First-principles data

With DFT (r2SCAN), we obtain for Na5InS4 [P21/m] a V/N of 23.2 Å³/atom.

With DFT (r2SCAN), we obtain for CsCl-type LaZn a V/N of 26.4 Å³/atom. Experimentally, it has a volume of 26.37 Å³/atom (diffraction).

With r2SCAN+rVV10, we obtain for In3AlN4 [Cm] a V/N of 14.1 Å³/atom.

With DFT (r2SCAN), we obtain for IrTaO4 [No. 65] a V/N of 11.3 Å³/atom.

Calculations on FeGa8Si7O28 [P1] with PBE0 yield a V/N of 11.2 Å³/atom.

With DFT (r2SCAN), we obtain for La2SnSb [No. 166] a V/N of 35.5 Å³/atom.

With DFT (r2SCAN), we obtain for LaZnPb [No. 194] a V/N of 27.3 Å³/atom.

With r2SCANh, we obtain for NbBe8Sn7As16 [I-4] a V/N of 22.0 Å³/atom.

With DFT (r2SCAN), we obtain for A15 Nb3Te a V/N of 18.3 Å³/atom.

With r2SCAN+rVV10, we obtain for In16Nb15ReO48 [No. 146] a V/N of 16.3 Å³/atom.

Calculations on Tl2Cu2SnS4 [No. 72] with HSEsol yield a V/N of 22.2 Å³/atom. As measured, Tl2Cu2SnS4 (Ibam) has a volume of 22.58 Å³/atom (175 K, diffraction).

With DFT (r2SCAN), we obtain for ZrCuGe [No. 62] a V/N of 16.1 Å³/atom.

Calculations on PrMoO4Br [C2/m] with hybrid DFT (HSE06) yield a V/N of 19.6 Å³/atom.

With r2SCAN+rVV10, we obtain for PdIn24As7Se48 [No. 1] a V/N of 27.2 Å³/atom.

Calculations on Hg8Cd7TiTe8S8 [P1] with r2SCAN+rVV10 yield a V/N of 29.6 Å³/atom.

With hybrid DFT (HSE06), we obtain for AgS2 [No. 205] a V/N of 20.0 Å³/atom.